Simulation summary

tungsten mononitride in No. 186, (0001) in-plane biaxial strain of -3.6%, no out-of-plane cell relaxation by PET-MAD-S 1.6 (machine-learned potential) → frequency of the lowest Γ-point optical mode (negative values denote imaginary frequencies) 75.64 cm^-1
AgIn in R-3m by r2SCAN+rVV10 → D(E) averaged from about 0.2 eV below to about 0.2 eV above E_F 0.315 states/eV per atom
Mg1 Pb2 S2 Se1 in No. 156, keeping the Pb2CdS2Se lattice by PBEsol → calculated E_g^dir 0.553 eV
15R-carborundum in No. 160, ε_biax = +0.5% in the (0001) plane by GFN1-xTB (tight binding) → calculated energy band gap 2.32 eV; vs experiment: unstrained SiC (15R, R3m): band gap 2.9 eV (300 K)
Au1 La4 Li1 O8 in No. 65 by vdW-DF-cx → formation energy per atom -2.83 eV per atom
S4 Sn1 Sr2 in No. 40, under uniaxial strain of -2% in the [100] direction by r2SCAN → a 9.847 Å, b-axis lattice constant 10.52 Å, unit cell dimension c 7.351 Å, mass per unit volume 3.683 g/cc, average nearest-neighbor distance 2.545 Å, shortest S–neighbor distance in the first coordination shell 2.394 Å; vs experiment: S4 Sn1 Sr2 (Ama2): a = 9.977, b = 10.311, c = 7.243 Å (diffraction, on the paper's own axes); unstrained S4 Sn1 Sr2 (orthorhombic): density 3.66 g/cm³ (calculated from larger X-ray cell)
WS2, sheet by HSE06 → calculated E_g^dir 2.300 eV
ordered MgSe0.75S0.25 in No. 215 by PET-OMat-S (machine-learned potential) (remark: without LO-TO splitting) → top zone-centre optical mode 311 cm^-1
Ba2 Hg3 O14 Pd7 in No. 12, under uniaxial strain of +1.2% in the [001] direction by PBE → a 10.72 Å, b-axis lattice constant 6.389 Å, unit cell dimension c 11.11 Å, mass per unit volume 8.058 g/cc, average nearest-neighbor distance 2.095 Å, shortest Hg–neighbor distance in the first coordination shell 2.052 Å
Ta2O5 in Pmm2 by PW91 → calculated E_g^dir 2.624 eV; vs experiment: Ta2O5 (Amm2): band gap 4.0 eV (powder, diffuse reflectance)
ordered Mg0.625Cd0.375S in No. 81, under uniaxial strain of +1% in the [100] direction by PBEsol → unit cell dimension c 11.40 Å, mass per unit volume 3.178 g/cc, average nearest-neighbor distance 2.460 Å, shortest S–neighbor distance in the first coordination shell 2.442 Å, longest center-to-vertex distance in the S coordination polyhedron 2.529 Å, mean lateral strain ε_lat -0.419 %
In2Al4PAs5 in P3m1 by PBEsol → calculated energy band gap 0.00 eV
Sn1 Sr1 Te3 in No. 194 by PBE → atomic volume 34.6 Å³ per atom
In1 N6 Sc2 Y3 in No. 156 by LDA → CBM effective mass 0.30 m_0
Al1 Co6 Nb1 in No. 123 by SevenNet-l3i5 (machine-learned potential) → bulk modulus B 193 GPa
ordered In0.5Ga0.5S0.5Se0.5, 2D slab, biaxial in-plane strain ε = +3% by PBEsol (remark: doubtful) → ionization potential 5.93 eV
Al1 Ga2 In3 N6 in No. 8 by PBEsol+D3(BJ) → CBM effective mass 0.09 m_0
GeS2, sheet, +3% uniaxial strain in its plane, at right angles to a shortest lattice vector by vdW-DF-cx → E_vac − E_CBM 4.26 eV
Pd5PtGe3 in Amm2 by PBEsol → atomic volume 14.8 Å³ per atom
Se1 Sn2 Te4 Zn3 in No. 8 by PET-MAD-S 1.6 (machine-learned potential) → atomic volume 32.3 Å³ per atom
simple cubic Bi in Pm-3m by MACE-MPA-0 (machine-learned potential) → Hill-averaged shear modulus G_H 14.28 GPa, Young's modulus (Voigt–Reuss–Hill average) 38.41 GPa, elastic modulus C11 111.9 GPa, elastic modulus C12 5.91 GPa, elastic modulus C44 3.35 GPa; vs experiment: Bi (R-3m): shear modulus 12 GPa (cast), Young's modulus 31.7 GPa (298 K)
As1 Nb4 P5 Ta2 in No. 8, under uniaxial strain of +2% in the [010] direction by HSEsol → calculated energy band gap 0.00 eV
lithium orthoantimonate in No. 215 by LDA → atomic volume 18.4 Å³ per atom; vs experiment: Li3SbO4 (P2/c): volume 9.49 Å³/atom (293 K, diffraction)
As1 Br1 Mo1 in No. 160 by PBEsol0 → calculated E_g^dir 2.099 eV